Al5P3As2 [Cm], (010) surface, 5.9 Å film by WC -> electron affinity 5.03 eV
La5NS4 [No. 166], (100) facet, 13.6 Å film by HSE06 hybrid DFT (remark: doubtful: it includes the strain energy of another functional's geometry) -> surface energy 1.14 J/m²
Ga4IrRu2Sr [No. 166], neutral Ga vacancy (4-fold site), 32-atom cell by DFT (PBEsol) -> density of states within about 0.4 eV of the Fermi level 0.596 states/eV per atom
B3CoFeNi [No. 8], neutral Ni vacancy (site 1 of 2), 36-atom cell, from the pure elements by DFT (PBEsol) -> defect formation energy 2.05 eV
Ga2Rh3V [No. 123], Cd incorporated on the Ga sublattice, 1 in 8 by r2SCAN meta-GGA -> density of states within about 0.4 eV of the Fermi level 0.593 states/eV per atom
AgS4ScTi [No. 74], Ga incorporated on the Ti sublattice, 1 in 4 by rMS-RPBEl (remark: doubtful: it includes the strain energy of another functional's geometry) -> substitution energy 3.29 eV
As4CaIn2Sr2 [No. 12] by MACE-MPA-0 (machine-learned potential) -> lowest optical phonon at the zone centre (negative if imaginary) 48.58 cm⁻¹
Ag3Au8In2 [No. 65], neutral antisite Ag on the In sublattice, 26-atom cell by r2SCAN+D4+SOC -> density of states within about 0.4 eV of the Fermi level 0.288 states/eV per atom
AgCu2Pd3 [No. 164] by EAM (force field) -> bulk modulus 155 GPa
P2Se4Zr5 [No. 12], neutral native P interstitial, 33-atom cell, from the pure elements by r2SCAN+D3(BJ) (remark: doubtful) -> defect formation energy 2.06 eV
GaIrV, (10-10) surface slab, about 12 Å thick (on the ordered crystal's own axes) by r2SCAN meta-GGA -> work function 4.66 eV
Nb2Se6Ti, As incorporated on the Se sublattice (next to 1 Nb and 2 Ti) in a sheet, 1 in 18 by r2SCAN-L -> density of states within about 0.4 eV of the Fermi level 0.493 states/eV per atom
GaSiZr4 [No. 97], neutral native Zr interstitial, 24-atom cell, from the pure elements by HSE06 hybrid DFT (remark: doubtful: it includes the strain energy of another functional's geometry) -> defect formation energy 5.05 eV
MgPtSc [No. 189] by r2SCAN meta-GGA -> volume 18.9 Å³ per atom
C2CdCoO6 [No. 148], neutral antisite C on the Cd sublattice, 40-atom cell by PBEsol+DMFT -> largest lasting moment of a d shell in the paramagnet 2.900 μB, largest instantaneous moment of a d shell 2.920 μB
Ag2Zn8Ga [C2/m], (100) surface, 20.1 Å film by r2SCAN+D3(BJ)-ATM (remark: doubtful) -> density of states within about 0.2 eV of the Fermi level 0.264 states/eV per atom
zinc-blende mercury telluride, Sn incorporated on the Te sublattice, 1 in 16 by DFT (PBEsol) (remark: doubtful) -> substitution energy 1.07 eV
Al4GaInSSe5 [No. 8] by r2SCAN+D3(BJ) -> density 3.984 g/cm³, mean distance to the nearest neighbour 2.410 Å, lattice constant a 16.46 Å, lattice constant b 3.761 Å, lattice constant c 11.95 Å, β of the conventional cell 125.8 °
Pd5SiZn2 [No. 55], (100) facet, 5.4 Å film by HSE06 hybrid DFT -> calculated band gap 0.00 eV
Ni2RuW [No. 119] by DFT (PBEsol) -> bulk modulus 294 GPa
Nb2CuAl3 [P63/mmc] by mBEEF -> density of states within about 0.4 eV of the Fermi level 0.324 states/eV per atom
Bi2O9Si3 [No. 176], S incorporated on the O sublattice (next to 2 Si), 1 in 18 by HSE06 hybrid DFT (remark: doubtful: it includes the strain energy of another functional's geometry) -> substitution energy 4.01 eV
chalcopyrite copper gallium diselenide, Bi incorporated on the Se sublattice, 1 in 16 by DFT (PBEsol) -> substitution energy 1.93 eV
Cs3IrO4 [No. 139], Cl incorporated on the O sublattice, 1 in 16 by r2SCAN+D3(BJ)-ATM -> substitution energy -0.15 eV
monoclinic Y2O3 [C2/m] by HISS -> calculated band gap 6.44 eV [lab value: Y2O3 (cubic, Ia-3): band gap 5.6 eV]
Cu2IrNi3 [No. 164] by HSE06 hybrid DFT (remark: doubtful) -> net moment 0.66 μB per atom
Ta2VC2 [R-3m], (11-20) surface, 4.6 Å film by HISS+SOC -> density of states within about 0.2 eV of the Fermi level 0.465 states/eV per atom
indium antimonide-I by r2SCAN meta-GGA -> shear modulus (Hill average) 21.76 GPa, Young's modulus (Hill average) 55.79 GPa, elastic constant C11 62.19 GPa, elastic constant C12 32.88 GPa, elastic constant C44 28.37 GPa, Poisson's ratio (Hill average) 0.282 [lab value: shear modulus 22.1 GPa (isotropic average of measured elastic constants), Young's modulus 61.9 GPa (zincblende, isotropic polycrystal average), C11 67.2 GPa (ZnS type, single crystal, adiabatic), C12 36.45 GPa (single crystal, 300 K), C44 30.2 GPa (cubic ZnS structure), Poisson's ratio 0.298 (isotropic average of measured elastic constants)]
Ga2Hf5Ir [No. 69], neutral Ga vacancy, 32-atom cell by DFT (PBEsol) -> density of states within about 0.4 eV of the Fermi level 1.009 states/eV per atom
Hf3S5Te3Zr [No. 6], neutral S vacancy (site 3 of 5), 24-atom cell, from the pure elements by MACE-MPA-0+D3(BJ) (machine-learned potential) -> defect formation energy 3.99 eV
F5ScSn [No. 15] by DFT (PBEsol) -> lattice constant a 8.933 Å, lattice constant b 7.079 Å, lattice constant c 7.923 Å
FeIr6Pt [No. 123] by rMS-RPBEl -> density of states within about 0.4 eV of the Fermi level 1.094 states/eV per atom, spin polarisation near the Fermi level 17.00 %, largest spin moment on one atom 2.931 μB